When Zr2S3Te (P3m1) is calculated with r²SCAN, the near-Fermi-level density of states (DOS, window half-width ≈ 0.2 eV) is 0.417 states/eV per atom. When rhodplumsite (Rh3Pb2S2) (+2% biaxial strain in the (0001) plane, other dimensions held) is calculated with LDA, the near-Fermi-level density of states (DOS, window half-width ≈ 0.2 eV) is 0.563 states/eV per atom, the elastic strain energy is 12.23 meV atom⁻¹ and the direction-averaged in-plane stress σ_ip (positive for tension) is 4.735 GPa. When In4AsSb3 (R3m) is calculated with PBE (remark: doubtful), the near-Fermi-level density of states (DOS, window half-width ≈ 0.2 eV) is 0.044 states/eV per atom. We ran r²SCAN+rVV10 on Ta2WCN2 (Amm2) (+3% uniaxial strain along [010]) and found that its near-Fermi-level density of states (DOS, window half-width ≈ 0.2 eV) is 0.136 states/eV per atom, its elastic strain energy is 13.87 meV atom⁻¹ and its uniaxial stress σ (positive in tension) is 13.04 GPa. We ran PBEsol on SiC (P-6m2) and found that its near-Fermi-level density of states (DOS, window half-width ≈ 0.2 eV) is 0.283 states/eV per atom, its average Fermi velocity is 10.85 10⁵ m/s and its total energy with respect to the R3m structure is 1233 meV atom⁻¹. Measurements on CrN (Fm-3m) find an ordered moment of 2.4 μB (for Cr, in the orthorhombic phase below the Néel point, by neutron diffraction). We ran PBE on rock-salt CrN (remark: not the ground state) and found that its near-Fermi-level density of states (DOS, window half-width ≈ 0.2 eV) is 1.129 states/eV per atom, its average Fermi velocity is 2.158 10⁵ m/s, its spin polarization near E_F is 72.38 % and its maximum site-projected spin moment is 2.470 Bohr magnetons. We ran PBEsol on In2Sb2Se3Te3 (Imm2) (-3% uniaxial strain along [001], other dimensions held) (remark: doubtful) and found that its near-Fermi-level density of states (DOS, window half-width ≈ 0.2 eV) is 0.386 states/eV per atom. When TiTaRu2 (P4/mmm) (on the lattice of TiWRu2) is calculated with PBEsol, the near-Fermi-level density of states (DOS, window half-width ≈ 0.2 eV) is 0.769 states/eV per atom and the average Fermi velocity is 4.191 10⁵ m/s.